First-principles data

[DFT (PBEsol)] AgCu4NiSn2 (R3m, #160), under 8 GPa: unit-cell edge length a = 4.252 Å, unit cell dimension c = 20.91 Å, D_calc = 10.02 g/cm3, average distance from each atom to its closest neighbor = 2.531 Å, distance from nickel to the closest atom in its first coordination shell = 2.451 Å, longest Ni–neighbour distance in the first coordination sphere = 2.598 Å
[r2SCAN meta-GGA] silver perrhenate (I41/a, #88), +2.4% biaxial strain parallel to (100): cell volume per atom = 14.2 Å³/atom [experimental value: unstrained AgReO4 (I41/a): volume = 14.18 Å³/atom (297 K, diffraction)]
[DFT (PBEsol)] Ti3Mo3Cu7 (R3m, #160): calculated electronic band gap = 0.00 eV
[DFT (PBEsol)] Fe2PdCo (P3m1, #156): net magnetization = 1.79 μB/atom
[r2SCAN meta-GGA] 3C-silicon carbide, ε_[001] = -1%, uniaxial: frequency of the lowest Γ-point optical mode (negative values denote imaginary frequencies) = 801.3 cm-1
[r2SCAN meta-GGA] ordered Sc0.5Al0.5N (R-3m, #166), ε_[11-20] = +2%, uniaxial: calculated minimum direct energy gap = 3.001 eV
[DFT (PBE)] In2Ga3N2As3 (Imm2, #44), ε_[100] = -1%, uniaxial: cell volume per atom = 20.2 Å³/atom
[SCAN] Sc2InGaO6 (R3): calculated minimum direct energy gap = 4.505 eV
[rigid-ion Morse (force field)] ScAlO3 (R32), -2% biaxial strain in the (0001) plane: strain energy per atom = 11.60 meV atom⁻¹, average of the two in-plane principal stresses (tension taken as positive) = -9.397 GPa
[r2SCAN meta-GGA] ordered Cd0.5Zn0.5O (Cm, #8), P1-ordered, unlike-pair fraction 54%: cell volume per atom = 14.0 Å³/atom
[DFT (PBEsol)] ordered Mg0.5Zn0.5O (P-6m2, #187), ε_[0001] = +1.6%, uniaxial: cell volume per atom = 11.3 Å³/atom
[DFT (PBEsol)] ordered Ta0.4Nb0.6C (P-6m2, #187): formation energy per atom = -0.23 eV atom⁻¹
[rev-vdW-DF2] WMo2ReS8 (Pmm2, #25), ε_[010] = -1.2%, uniaxial: unit-cell edge length a = 3.158 Å, lattice parameter b = 12.18 Å, unit cell dimension c = 5.493 Å, D_calc = 6.429 g/cm3, average distance from each atom to its closest neighbor = 2.403 Å, distance from tungsten to the closest atom in its first coordination shell = 2.409 Å
[r2SCAN meta-GGA] potassium tetrafluoroscandate (I-4m2, #119): D_calc = 2.750 g/cm3, average distance from each atom to its closest neighbor = 2.050 Å, unit-cell edge length a = 7.687 Å, unit cell dimension c = 3.272 Å, average of the 4 shortest interatomic distances from the Sc site = 1.935 Å
[PET-OMAD-S (machine-learned potential)] Ge2Al2S5 (P-3m1, #164) (remark: doubtful: it includes the strain energy of another functional's geometry): formation energy per atom = -0.67 eV atom⁻¹
[PET-MAD-S 1.6 (machine-learned potential)] PdPtGe (Amm2, #38), [010], [001] shear strain component = +1.8%: strain energy per atom = 0.292 meV atom⁻¹, shear stress σs = 0.360 GPa
[r2SCAN meta-GGA] YIn2N3 (C2/c, #15), -4.5% (001) biaxial strain, out-of-plane dimension fixed (remark: doubtful): harmonic average of the effective mass of holes over crystal directions = 0.683 mₑ
[DFT-LDA] cubic perovskite lead metastannate: calculated electronic band gap = 1.28 eV [experimental value: PbSnO3 (Fd-3m): band gap = 2.8 eV (powder, UV-vis diffuse reflectance)]
[HSE06@PBE] NaAgClBr (R3m, #160), +1% biaxial strain parallel to (0001): calculated electronic band gap = 3.54 eV
[DFT-LDA] TiIr3O8 (P2/m, #10), ε_[001] = +1%, uniaxial: longest Ti–neighbour distance in the first coordination sphere = 1.971 Å, mean transverse normal strain = -0.442 %
[DFT (PBEsol)] Rb2SrSnIBr5 (Pmmm): harmonic average of the effective mass of holes over crystal directions = 0.174 mₑ
[HSE06 hybrid DFT] PbZnS2 (P3m1): calculated minimum direct energy gap = 2.136 eV
[rVV10] PbAs2O2Te2 (R-3m, #166): cell volume per atom = 22.1 Å³/atom
[DFT (PBE)] hcp copper, +3% biaxial strain parallel to (11-20) (remark: without LO-TO splitting): highest optical phonon frequency at Γ = 201 cm-1
[PET-OMAD-S (machine-learned potential)] AuAg2Sn (Pmm2, #25), +1.6% biaxial strain parallel to (010): strain energy per atom = 2.438 meV atom⁻¹, average of the two in-plane principal stresses (tension taken as positive) = 1.339 GPa
[DFT (PBEsol)] InSbO2 (R-3m) (remark: doubtful): electronic DOS in a window of about ±0.2 eV centered on the Fermi energy = 0.084 states/eV per atom
[DFT (PBEsol)] manganese titanate-II, -1.5% biaxial strain parallel to (0001): cell volume per atom = 10.3 Å³/atom [experimental value: unstrained MnTiO3 (R-3): volume = 10.89 Å³/atom (diffraction)]
[DFT (PBEsol)] CoZrN2Cl (F222): longest Co–neighbour distance in the first coordination sphere = 1.779 Å
[LAK] zinc-blende GaSb (F-43m): cell volume per atom = 30.6 Å³/atom
[r2SCAN meta-GGA] filled skutterudite BaFe4Sb12: electronic DOS in a window of about ±0.4 eV centered on the Fermi energy = 0.384 states/eV per atom, spin polarization ratio near the Fermi energy = -86.51 %, largest local spin magnetic moment μ_spin = 0.761 Bohr magnetons
[r2SCAN meta-GGA] HfSn3O8 (C222, #21), -1.5% biaxial strain parallel to (001): electron effective mass m* = 0.34 mₑ
[DFT (PBE)] In2Ga5P7 (R3m): electron effective mass m* = 0.08 mₑ